Mg2ScSbO6 [R3, No. 146]; DD-PBE0; calculated minimum direct band gap: 6.482 eV
Bi2YInO6 [Pc, No. 7], (001) plane strained biaxially by +2.4%; r²SCANh; calculated minimum direct band gap: 4.225 eV
MgSn5O6 [P4mm, No. 99], under an applied pressure of 6 GPa; HSE06@PBE; calculated minimum direct band gap: 1.964 eV
ordered SnCdS1.5Se0.5 [Pmm2, No. 25]; CAM-B3LYP; calculated minimum direct band gap: 3.699 eV; optical transition energy (median): 7.734 eV
C2H6N10O2 [P-1, No. 2], under an applied pressure of 1.5 GPa; HSE06+D3; calculated minimum direct band gap: 4.550 eV
C14H12O8S4 [P-1, No. 2], ε_[100] = +2.4%, uniaxial; M06-2X; calculated minimum direct band gap: 4.072 eV
BaAl2Ga2O7 [P6_3/m, No. 176]; optB88-vdW; calculated minimum direct band gap: 4.072 eV
ordered Mg0.25Cd0.75S0.75Te0.25 [P3m1, No. 156]; HSE06 hybrid DFT; calculated minimum direct band gap: 0.870 eV
Xe [P6_3/mmc, No. 194], under an applied pressure of 3 GPa; HSE06+D3; calculated minimum direct band gap: 7.612 eV; hole eff. mass (directional harmonic avg.): 0.987 m₀ [observed: Xe (Fm-3m) at ambient pressure: band gap = 9.3 eV (exciton series limit in absorption and reflection)]
MgCdS2 [P4/mmm], at 12 GPa; r²SCAN0; calculated minimum direct band gap: 4.014 eV
Cd2OTe [I-42d, No. 122], (100) plane strained biaxially by -1.5%; r2SCAN meta-GGA (remark: doubtful: the gap is so narrow that the bands may be crossed or inverted); calculated minimum direct band gap: 0.174 eV
Sn2Zn2SeTe3 [P3m1]; HSE06 hybrid DFT; calculated minimum direct band gap: 1.428 eV
ordered Ba0.5Sr0.5SnH6 [R-3m, No. 166]; r2SCAN meta-GGA; calculated minimum direct band gap: 2.793 eV
Na3TeF [Pm-3m, No. 221], ε_biax = +1.5% in the (001) plane, all other strains zero; PBEsol+D3(BJ); calculated minimum direct band gap: 2.552 eV
BaPdCl6 [R-3m, No. 166]; HLE17; calculated minimum direct band gap: 0.738 eV
Al2SnSe [I-42d, No. 122]; HSE06 hybrid DFT; calculated minimum direct band gap: 1.624 eV
PbZrO3 [Pbam], +3% biaxial strain in the (001) plane, other dimensions held; DD-PBE0; calculated minimum direct band gap: 4.250 eV
BaO6Br2 [C2/c, No. 15]; HSE06 hybrid DFT; calculated minimum direct band gap: 6.204 eV; G_VRH: 12.90 GPa; VRH Young's modulus: 32.38 GPa; Voigt-Reuss-Hill Poisson ratio ν_VRH: 0.255; polycrystalline longitudinal elastic wave velocity v_l: 3.192 km s⁻¹; v_t (polycrystal): 1.830 km s⁻¹
ordered Hg0.75Zn0.25S0.25Te0.75 [R3m, No. 160], under +1.8% shear between [11-20] and [0001]; GW (G0W0@r²SCAN); calculated minimum direct band gap: 0.332 eV
Ba4Zr3O10 [I4/mmm, No. 139]; HSE06 hybrid DFT; calculated minimum direct band gap: 4.896 eV
TlRbK2Cl4 [P2/m, No. 10]; HSE06 hybrid DFT; calculated minimum direct band gap: 5.215 eV; optical transition energy (median): 10.26 eV
Al4ZrTi2O12 [R-3], +1.5% uniaxial strain along [11-20]; HSE06 hybrid DFT; calculated minimum direct band gap: 4.921 eV
Cu3NbSe4 [I-42m, No. 121]; BLYP; calculated minimum direct band gap: 0.370 eV [observed: Cu3NbSe4 (P-43m): smallest direct gap = 2.45 eV (powder, optical absorption)]
ordered InAs0.25P0.25Sb0.5 [I-4, No. 82], under +2.25% shear between [001] and [110]; r2SCAN meta-GGA; calculated minimum direct band gap: 0.155 eV
K2Cd2STeSe [Cm], -0.75% biaxial strain in the (001) plane; HSE06 hybrid DFT; calculated minimum direct band gap: 2.180 eV; energy relative to the unstrained structure: 0.218 meV per atom; average of the two in-plane principal stresses (tension taken as positive): -0.267 GPa
KNaSrCaI6 [R3], +2% uniaxial strain along [11-20], other dimensions held; HSEsol; calculated minimum direct band gap: 4.842 eV
ZnCdHg4Se2Te4 [C2, No. 5]; DD-RSH-CAM; calculated minimum direct band gap: 1.941 eV
C8H12P4 [P-1, No. 2]; r²SCAN+D3(BJ); calculated minimum direct band gap: 2.429 eV
C6H8O4 [P1], at 3 GPa; PBEsol+D3(BJ) (remark: doubtful: the cell's symmetry or starting geometry may have kept it from a lower structure); calculated minimum direct band gap: 3.157 eV
C16H8N2 [P-1, No. 2], under an applied pressure of 1 GPa; DD-PBE0; calculated minimum direct band gap: 2.990 eV
Ga3Al2N3As2 [Cm, No. 8], at the lattice parameters of Ga3Al2N3P2; TASK; calculated minimum direct band gap: 0.309 eV
GeZrO3 [P4mm]; r2SCAN meta-GGA; calculated minimum direct band gap: 2.523 eV